Calculated properties

orthorhombic Li2AgAu5 (C222, no. 21) / MACE-MPA-0 (machine-learned potential) / Hill shear modulus 27.70 GPa / aggregate Young's modulus Y (VRH) 75.35 GPa / highest Γ-point phonon frequency of the simulation cell 268.4 cm⁻¹ / enthalpy of mixing ΔH_mix from the I4/mmm end members LiAg3 and LiAu3 -18.56 meV/atom / isotropic Poisson ratio (VRH) 0.360 / vL (polycrystal) 3.071 km s⁻¹
cubic ordered Ta0.5Nb0.5Cr2 (F-43m, no. 216), Zr(Ta), 1 in 4 / vdW-DF-C09 (remark: doubtful: it includes the strain energy of another functional's geometry) / energy of substitution 0.22 eV
Ba3Pb7Ge2 (C2/m) / PET-OMAD-S (machine-learned potential) / formation energy per atom -0.36 eV/atom
monoclinic LaY2LuO6 (Cm, no. 8) / MACE-MPA-0 (machine-learned potential) / Hill shear modulus 43.37 GPa / aggregate Young's modulus Y (VRH) 113.8 GPa / highest Γ-point phonon frequency of the simulation cell 566.9 cm⁻¹ / enthalpy of mixing ΔH_mix from the Cm end members La3LuO6 and Y3LuO6 13.25 meV/atom / isotropic Poisson ratio (VRH) 0.312 / vL (polycrystal) 4.833 km s⁻¹
Sn2SeS (P4/mmm) / SevenNet-0 (machine-learned potential) (remark: doubtful: the cell and its end members may not have kept one structure) / enthalpy of mixing ΔH_mix from the Fm-3m end members SnSe and SnS 11.95 meV/atom
TaAsP (C2/m), (100) surface, 4.0 Å film / PBEsol / electron work function 5.19 eV
Ga4Te2SeS, sheet / PBE+D3(BJ) (remark: doubtful) / electron affinity (EA) 4.19 eV
TaMoSe3Te (P3m1), V substituting for Ta, 1 in 4 / vdW-DF2 (remark: doubtful: the cells may differ in a second way, such as a distortion that only some of them made, so their differences needn't come from the stated change) / N(E) within ~0.4 eV of EF 0.341 states/eV per atom
orthorhombic PtPdGeSi (Pmn21, no. 31), neutral N(i), 32-atom cell / PBEsol / N(E) within ~0.4 eV of EF 0.256 states/eV per atom
rhombohedral WSSe (R3m, no. 160), nanosheet, 3 layers / HSE06@PBE / calculated energy band gap 0.98 eV [experiment: WSSe (R3m): optical gap = 1.84 eV (film, 1 layer, photoluminescence band centre)]
rhombohedral ordered ZnS0.6Se0.4 (R3m, no. 160) / PBEsol / a-axis length 3.865 Å / lattice parameter c 47.48 Å
hexagonal ordered Ge1.5Si1.5N4 (P-6, no. 174) / PBE / a-axis length 7.891 Å / lattice parameter c 3.017 Å
trigonal Ga3PAsSb (P3m1, no. 156) / PBEsol / a-axis length 4.062 Å / lattice parameter c 9.958 Å
ZrO2 (P42/nmc), (100) surface, 9.1 Å film / PBE0@PBE / IP 6.62 eV
Mg2SnO4 (Pbam), (010) surface, 4.9 Å film / PBE / IP 6.20 eV
tetragonal Y2Sc2InN5 (I4/mmm, no. 139) / rSCAN / formation energy per atom -1.62 eV/atom
cubic MnFe (Pm-3m, no. 221), (110) face, 5.8 Å film / LDA (remark: doubtful) / magnetization M 1.05 μ_B/atom
CrMnAs2, (010) surface slab, about 12 Å thick (on the ordered crystal's own axes), with V for the outermost Cr / PBEsol / electron work function 3.67 eV
epsilon-Cu3Sn (Pmmn, no. 59), (100) face, 6.4 Å film / PBEsol / surface energy σ 1.11 J/m2
tetragonal ordered GaP0.4As0.4Sb0.2 (I-4m2, no. 119), (100) face, 6.0 Å film / PBE / electron work function 4.69 eV
orthorhombic NiGe (Pnma) / LDA / a-axis length 5.272 Å / cell parameter along the b axis 3.408 Å / lattice parameter c 5.693 Å / ρ_calc 8.528 g/cm3 / mean NN distance 2.302 Å / shortest interatomic distance 2.302 Å [experiment: a = 5.4, b = 3.45, c = 5.85 Å (powder, X-ray diffraction, on the paper's own axes)]
tetragonal ThGaSi (I-4m2, no. 119), (100) face, 4.2 Å film / PBEsol (remark: doubtful) / N(E) within ~0.2 eV of EF 0.315 states/eV per atom
trigonal ordered AlP0.375As0.25Sb0.375 (P3m1, no. 156), Se(As) (site 2 of 2), 1 in 6 / PBE / a-axis length 4.127 Å / lattice parameter c 27.05 Å / avg. dopant–NN distance (4 neighbors) 2.593 Å / volume change per atom 0.488 %
orthorhombic iridium monosilicide, (100) face, 8.4 Å film / PBE / mean NN distance 2.389 Å / film thickness (nucleus to nucleus) 7.292 Å / shortest interatomic distance 2.358 Å